DFT results

hexagonal rhenium diboride by r²SCAN → volume 9.1 A^3/atom [experiment: volume = 9.08 Å³/atom (diffraction)]
LiAg2Al (Fm-3m) by GGA-PBEsol → volume 15.1 A^3/atom [experiment: volume = 15.74 Å³/atom (diffraction)]
NbMoCSi (P3m1) by r²SCAN → volume 13.2 A^3/atom
VZrC2 (P-6m2) by GGA-PBEsol → volume 12.7 A^3/atom
ordered In0.25Al0.75Sb0.5As0.5 (P-4m2) by PBE+D3(BJ) → volume 27.1 A^3/atom
diamond-cubic germanium (Fd-3m) by GFN1-xTB (tight binding) → volume 24.4 A^3/atom [experiment: volume = 22.63 Å³/atom (298 K, diffraction)]
HfSiC2 (P-4m2), -1% uniaxial strain along [100] by PET-OMat-S+D3(BJ) (machine-learned potential) → volume 12.9 A^3/atom
C (Fd-3m), at 8 GPa by PET-OMAD-S (machine-learned potential) → volume 5.5 A^3/atom [experiment: C (Fd-3m) at ambient pressure: volume = 5.67 Å³/atom (diffraction)]